Simulation summary

## Ag3BrS (space group Cmcm), (100) surface
DFT (r2SCAN) results
specific surface energy: 0.1 J/m2

## Ge3O12Te2 (space group P2_1/c)
HSEsol results
net magnetic moment μ: 0.0 μB/atom

## Br3PtS4SbSi (space group P-1)
hybrid DFT (HSE06) results
calculated bandgap: 2.2 eV

## CsCuHfSe3 (space group Cmcm)
hybrid DFT (HSE06) results
calculated Eg (direct): 1.14 eV
calculated Eg^SOC: 1.09 eV
measured: band gap 1.2 eV (powder, diffuse reflectance)

## CTiVZn (space group P6_3mc)
DFT (r2SCAN) results
heat of formation: -0.5 eV atom⁻¹

## Sb25Te12 (space group P-3m1), (0001) surface
r2SCAN+D4 results
specific surface energy: 0.2 J/m2

## AuK2ORb (space group I2_12_12_1)
DFT (r2SCAN) results
ρ: 4.16 g/cm³
energy relative to competing phases: 33 meV per atom
cohesive energy Ec: 2.54 eV atom⁻¹

## F5GaNa2 (space group Cmcm)
DFT (r2SCAN) results
bulk modulus B0: 51 GPa

## NScTa (space group P4/nmm), (110) surface, slab: large
RPBE results
RPBE adsorption energy of O: -2.88 eV

## GeLiMg7O32V15 (space group R3)
r2SCAN+U results
ρ: 4.25 g/cm³
energy relative to competing phases: 3 meV per atom

## GaMgSbTe (space group R3m)
r2SCAN+rVV10 results
average volume per atom: 31 Å³/atom

## Na2MgSiTe4 (space group Pc)
hybrid DFT (HSE06) results
average volume per atom: 36 Å³/atom